When AgGeSb (space group F-43m) (fixed AgSnSb cell) is calculated with optB88-vdW, the density of states N(E) averaged over approximately EF ± 0.2 eV is 0.338 states/eV per atom and the average electron speed at the Fermi level is 5.577 10⁵ m/s.
When rock-salt TaC (space group Fm-3m) (+1.6% isotropic strain within the (110) plane) is calculated with DFT-LDA, the density of states N(E) averaged over approximately EF ± 0.2 eV is 0.327 states/eV per atom, the average electron speed at the Fermi level is 9.134 10⁵ m/s, the unscreened plasma energy averaged over polarisation directions is 8.018 eV and the direction-averaged ρλ is 7.151 10⁻¹⁶ Ω m². In the lab, unstrained TaC (Fm-3m) shows a plasma energy of 7.9 eV (fit to optical phase data).